First-principles data

C3H6N8 (space group P-1), +1% biaxial strain in the (001) plane by rVV10 -> volume 8.6 Å³/atom [experiment: unstrained C3H6N8 (P-1): volume = 8.57 Å³/atom (150 K, diffraction)]